First-principles data

Q: What does SCAN give for orthorhombic barium iodide (Pnma)?
A: The V/N is 43 A^3/atom.
As measured, BaI2 (Pnma) has a volume of 42.18 Å³/atom (diffraction).

Q: What does r2SCAN meta-GGA give for LuRh2 Laves phase?
A: The V/N is 17 A^3/atom.
In the lab, it shows a volume of 16.99 Å³/atom (diffraction).